Calculated properties

Within PET-OMat-S (machine-learned potential), the (112̄0) surface of trigonal AsGaInSb (space group P3m1) (6.6 Å thick film) is found to have an E_surf of 0.29 J m-2.

A free-standing 2D crystal of orthorhombic ClFeO (space group Pmmn) (2-layer) was studied in optB88-vdW (remark: not the ground state), where its WF equals 6.66 eV.

The (010) surface of monoclinic C₄Hf₂NbTa (space group C2/m) (4.8 Å thick film) was studied in r²SCAN, where its WF equals 3.79 eV.

The (101̄0) surface of trigonal GaN₃Sc₂ (space group P3̄m1) (10.9 Å thick film) was studied in HSE06, where its calculated E_gap equals 1.96 eV.

F substituting for O in Y2BiO2 (space group I4/mmm) (under -0.75% of biaxial strain in the (001) plane (on the ordered crystal's own axes), 1 in 10) was studied in PBEsol, where its a equals 3.808 angstrom, its lattice parameter c equals 13.20 angstrom, its average distance from the dopant site to its 4 nearest neighbors equals 2.324 angstrom and its relative change in volume per atom equals -1.602 %.

The (010) surface of orthorhombic GeSi₃W₂ (space group Amm2) (4.6 Å thick film) was studied in PBE, where its E_surf equals 2.00 J m-2.

Within PBEsol, monoclinic O₄SiSn (space group P2₁) is found to have an a of 5.328 angstrom, a lattice parameter b of 4.237 angstrom, a lattice parameter c of 7.808 angstrom and a β angle of the conventional unit cell of 90.08 degrees.

Within r2SCAN+rVV10, hexagonal S₂Se₂TaW (space group P6̄m2) is found to have a near-Fermi-level density of states (DOS, window half-width ≈ 0.4 eV) of 0.338 states/eV per atom.

Within PBEsol, a neutral S vacancy in a sheet of Hf3S2Se2Te2 (27-atom cell) is found to have a near-Fermi-level density of states (DOS, window half-width ≈ 0.4 eV) of 0.328 states/eV per atom.

The (112̄0) surface of rhombohedral As₅GaIn₄ (space group R3m) (8.5 Å thick film) was studied in PBEsol, where its E_surf equals 0.53 J m-2.

Within PBEsol, the (101) surface of tetragonal As₂BaNi₂ (space group I4/mmm) (11.5 Å thick film) is found to have a near-Fermi-level density of states (DOS, window half-width ≈ 0.2 eV) of 0.698 states/eV per atom.

tetragonal C₂HfTi (space group P4/mmm) was studied in PBE, where its near-Fermi-level density of states (DOS, window half-width ≈ 0.2 eV) equals 0.144 states/eV per atom.

Within PBE, monoclinic B₂Na₄O₅ (space group C2/c) is found to have a cell volume per atom of 11.8 A^3/atom. As measured, it has a volume of 11.42 Å³/atom (diffraction).

A free-standing 2D crystal of alpha-OSn (4-layer) was studied in r2SCAN+rVV10, where its EA equals 3.97 eV. Measurements on OSn (P4/nmm) find an electron affinity of 3.8 eV (printed film about 4 nm thick, UPS).

Within HSE06@PBE, rhombohedral Al₃Cd₂InO₈ (space group R3̄m) is found to have a calculated E_gap of 3.30 eV.

The (010) surface of orthorhombic CoGeNiSi (space group Pmn2₁) (5.3 Å thick film) was studied in AM05 (remark: doubtful: it includes the strain energy of another functional's geometry), where its E_surf equals 2.39 J m-2.

orthorhombic Al₄GaP₅ (space group Imm2) was studied in PBEsol, where its static k value equals 10.9.

A Se_S center in rhombohedral MnS (space group R3̄m) (1 in every 14 substituted) was studied in LAK, where its total spin magnetic moment of the cell equals 0.000 μ_B and its largest single-site spin moment (m_max) equals 4.313 μ_B.

Within PBE, a V_O× center (site 4 of 4) in orthorhombic NbO₄Sc (space group Pmc2₁) (supercell of 24 atoms) is found to have an average outward breathing displacement of the defect's nearest neighbours of 0.016 angstrom and a maximum host-atom displacement of 0.145 angstrom.

Within PBE+D3(BJ), a Se_Si× center in orthorhombic Se₂Si (space group Ibam) (supercell size: 36 atoms, chemical potential limit: Se-rich) is found to have an energy of formation of 1.48 eV.

hexagonal Li₃P (space group P6/mmm) was studied in optB88-vdW, where its m_e* equals 0.36 m_0.

Within PBE, a free-standing 2D crystal of trigonal SSeW (space group P3m1) (1 monolayer) is found to have a m_e* of 0.32 m_0.

The (112̄0) surface of wurtzite AlSb (8.8 Å thick film) was studied in TPSS, where its EA equals 3.75 eV. When AlSb (cubic, F-43m) is measured, the electron affinity is 3.6 eV.

Within WC, the (010) surface of diaspore (AlHO₂) (5.7 Å thick film) is found to have an EA of 2.81 eV.

Within LDA, the (100) surface of FeB-type HfSi (13.7 Å thick film) (remark: doubtful: it includes the strain energy of another functional's geometry) is found to have an E_surf of 2.76 J m-2.

Within r²SCAN, a Bi_Zr center (3-fold site) in hexagonal N₂WZr (space group P6̄) (doped with 16.7% bismuth) is found to have an a of 5.325 angstrom, a lattice parameter c of 5.851 angstrom, an average distance from the dopant site to its 3 nearest neighbors of 2.361 angstrom and a relative change in volume per atom of 1.784 %.

Within r²SCAN, a free-standing 2D crystal of rhombohedral CdPbTe₂ (space group R3m) (1 monolayer) is found to have a calculated E_gap of 1.22 eV.

Within rVV10, the (001) surface of alpha-MoSi₂ (space group I4/mmm) (15.6 Å thick film) is found to have a near-Fermi-level density of states (DOS, window half-width ≈ 0.2 eV) of 0.253 states/eV per atom.

Within r2SCAN+D3(BJ), hexagonal GaInSe₂ (space group P6₃mc) (remark: doubtful: it includes the strain energy of another functional's geometry) is found to have a formation energy from the elements of -0.65 eV/atom.

Within WC, a Cl_Br× center in tetragonal BrClLi₆O₂ (space group P4/mmm) (supercell size: 40 atoms, reference: pure elements) (remark: doubtful: it includes the strain energy of another functional's geometry) is found to have an energy of formation of -0.43 eV.

A free-standing 2D crystal of orthorhombic Se₄TaW (space group Pmmn) (2-layer) was studied in r²SCAN, where its WF equals 5.48 eV.

A neutral Nb vacancy in HfNbCN (space group R3m) (28-atom cell, from the pure elements) was studied in r²SCAN, where its energy of formation equals 3.05 eV.